Simulation summary

According to r2SCAN, L10 GaTi (remark: without LO-TO splitting) has a highest Γ-point phonon frequency of 269 cm⁻¹.

Experimentally, RbF (Fm-3m) has a highest zone-centre phonon of 156 cm⁻¹ (far-infrared reflection). According to PBE, B1 RbF (remark: without LO-TO splitting) has a highest Γ-point phonon frequency of 132 cm⁻¹.

At the AM05 level, Al$_{5}$InAs$_{2}$Sb$_{4}$ (P3m1, trigonal) shows a calculated min. direct gap of 0.307 eV.

According to rev-vdW-DF2, Ge2SSe (Pmc21) (+3% biaxial strain in the (001) plane) has a first-shell S bond distance (max.) of 2.519 Å and a perpendicular strain ε$_{⊥}$ along the (001) normal of -1.407 %.

Measurements on NbYO4 (C2/c) find a volume of 12.22 Å³/atom (diffraction). According to PBEsol, NbYO$_{4}$ (P2$_{1}$, monoclinic) has a volume per atom of 11.8 Å^3/atom.

According to PET-MAD-S 1.6 (machine-learned potential), Lu6ZnSnC2 (P4/mmm) has a bulk modulus B$_{0}$ of 97 GPa.

According to PBE, hcp Rh (remark: without LO-TO splitting) has a highest Γ-point phonon frequency of 239 cm⁻¹.

At the PET-OMat-S+D3(BJ) (machine-learned potential) level, ScSb$_{3}$Se$_{2}$Te$_{4}$ (Pm, monoclinic) shows a volume per atom of 29.1 Å^3/atom.

According to PBEsol, W4GeSi7 (Amm2) (at 4 GPa) has a volume per atom of 13.3 Å^3/atom.

According to PET-OMat-S (machine-learned potential), GaAlSe3 (C2/m) has a volume per atom of 23.1 Å^3/atom.

At the PBEsol level, a sheet of Bi$_{2}$MnS$_{4}$ shows a cell parameter a of 3.880 Å, a nearest-neighbor distance averaged over all atoms of 2.650 Å, an out-of-plane distance between the outermost atoms of 9.519 Å, a min. S–1NN distance of 2.595 Å and a first-shell S bond distance (max.) of 2.691 Å.

At the MACE-MPA-0 (machine-learned potential) level, V$_{2}$ZnO$_{6}$ (C2, monoclinic) (ε$_{biax}$ = +2.25% in the (001) plane, all other strains zero) shows an energy relative to the unstrained structure of 7.956 meV/atom and a mean biaxial stress (tension positive) of 3.584 GPa.

At the r2SCAN level, L12 Ni3Fe (Pm-3m) (-1.5% biaxial strain in the (001) plane) shows a calculated E$_{gap}$ of 0.00 eV.

According to LDA, Na$_{5}$RbS$_{6}$ (Amm2, orthorhombic) (ε$_{biax}$ = +3% in the (010) plane, all other strains zero) has a nearest-neighbor distance averaged over all atoms of 2.509 Å, a min. S–1NN distance of 2.124 Å and a first-shell S bond distance (max.) of 2.151 Å.

As measured, LiInSe2 (Pna21) has a band gap of 2.86 eV. According to HSE06, LiInSe2 (P3m1) has a calculated min. direct gap of 0.909 eV.

According to PET-OMAD-S (machine-learned potential), ZnMgSSe (R3m, rhombohedral) has a formation energy from the elements of -1.04 eV/atom.

According to PET-MAD-S 1.6 (machine-learned potential), ScGaO3 (R3c) has a volume per atom of 10.6 Å^3/atom.

At the PBE level, TiZr$_{2}$HfSi$_{4}$ (Pm, monoclinic) (+3% biaxial strain parallel to (001)) shows a first-shell Ti bond distance (max.) of 2.878 Å and a perpendicular strain ε$_{⊥}$ along the (001) normal of -2.352 %.

At the PET-MAD-S 1.6 (machine-learned potential) level, GeScInSe₄ (I4̄m2, tetragonal) shows a volume per atom of 24.2 Å^3/atom.

At the PW91 level, SnCuO2 (P4/nmm) (remark: doubtful: it includes the strain energy of another functional's geometry) shows a formation energy from the elements of -0.85 eV/atom.

At the PBE level, VNbTa$_{2}$Ge$_{2}$ (P3m1, trigonal) shows a volume per atom of 17.5 Å^3/atom.

At the revPBE level, Li$_{4}$AsH (I4$_{1}$/a, tetragonal) (uniaxially strained by -1.5% along [001]) shows a volume per atom of 15.7 Å^3/atom.

At the PET-OMAD-S (machine-learned potential) level, NiGe (Pm-3m, cubic) shows a Hill shear modulus of 1.72 GPa, a Young's modulus (Voigt–Reuss–Hill average) of 5.14 GPa, an elastic stiffness c11 of 144.5 GPa, an elastic stiffness c12 of 138.1 GPa and an elastic stiffness c44 of 1.11 GPa.

At the LDA level, In$_{3}$P$_{2}$Sb (P3m1, trigonal) (+2% biaxial strain parallel to (0001)) shows an energy relative to the unstrained structure of 8.147 meV/atom and a mean biaxial stress (tension positive) of 2.274 GPa.

At the MACE-MPA-0 (machine-learned potential) level, Sn$_{2}$GeSi$_{5}$ (Cm, monoclinic) (uniaxially strained by +2% along [100]) shows an energy relative to the unstrained structure of 2.615 meV/atom and a uniaxial stress (tension positive) of 1.739 GPa.

Experimentally, CdCl2 (R-3m) has a volume of 24.94 Å³/atom (diffraction). At the MACE-MPA-0+D3(BJ) (machine-learned potential) level, CdCl2 (R-3m) shows a volume per atom of 24.7 Å^3/atom.

According to HSE06, a sheet of Mo$_{2}$W$_{2}$S$_{7}$Se (remark: doubtful) has an electron affinity of 3.84 eV.

At the PBEsol level, CaH$_{2}$GeO$_{4}$ (I-42d, tetragonal) (external pressure of 6 GPa) shows a calculated E$_{gap}$ of 4.51 eV.

At the TPSS level, AlTaN$_{2}$ (P-6, hexagonal) (remark: doubtful: it includes the strain energy of another functional's geometry) shows a formation energy from the elements of -0.77 eV/atom.

According to PBE+D3(BJ), CuInH$_{2}$O$_{2}$ (P-4m2, tetragonal) (external pressure of 8 GPa) has a calculated E$_{gap}$ of 0.00 eV.

At the PBEsol level, CdZn4Te5 (I-4m2) (at 2 GPa) shows a calculated min. direct gap of 1.206 eV.

According to PBEsol, MgZnO2 (R-3m) (-1% uniaxial strain along [0001]) (remark: without LO-TO splitting) has a highest Γ-point phonon frequency of 539 cm⁻¹.